Ga5InP3Sb3 (P3m1); r2SCAN; volume: 25.4 Å^3/atom
Al2CuPd6 (Fmmm); PBEsol; volume: 13.9 Å^3/atom
HgCdSeTe (R3m), on the lattice of HgMgSeTe; PET-OMat-S (machine-learned potential) (remark: without LO-TO splitting); highest optical phonon frequency at Γ: 172 1/cm
Au5Ag5Pt2 (Pmmm), +2% uniaxial deformation along [010]; vdW-DF-C09; mean density of states in a window of roughly ±0.4 eV centred on EF: 0.373 states/eV per atom
C20H20F6O4PS12 (P-1), P = 1.5 GPa; r2SCAN+D3(BJ); cell length a: 5.422 Å; lattice parameter b: 8.538 Å; c lattice constant: 15.80 Å; mass density: 2.092 g/cc; mean nearest-neighbour (NN) spacing: 1.324 Å; d_min(O–first shell): 1.391 Å; vs measured: C20H20F6O4PS12 (P-1): a = 5.781, b = 9.22, c = 15.784 Å (single crystal, 293 K, single-crystal X-ray diffraction, on the paper's own axes)
RbKCl2F12 (R-3), -1% biaxial strain in the (11-20) plane; HSE06; volume: 15.4 Å^3/atom
Cd3Zn2Se2Te3 (R3m), +4.5% shear strain between [1-100] and [0001]; HSE06; calculated Eg (direct): 1.200 eV
AlIn3Se4 (Cm), P1 order with 0% unlike pairs; rev-vdW-DF2; volume: 28.7 Å^3/atom
OII-HfO2, (001) biaxial strain, ε = +1.5%; r2SCAN; me*: 0.91 m0
InZnSr (C2/m); PET-OMAD-S (machine-learned potential) (remark: without LO-TO splitting); highest optical phonon frequency at Γ: 155 1/cm
CuPt4CoRu2 (P4/mmm); HSE06 (remark: doubtful: it includes the strain energy of another functional's geometry); ΔEf: -0.09 eV per atom
Zn3Pt2Nd (P6/mmm); PBEsol; ΔEf: -0.67 eV per atom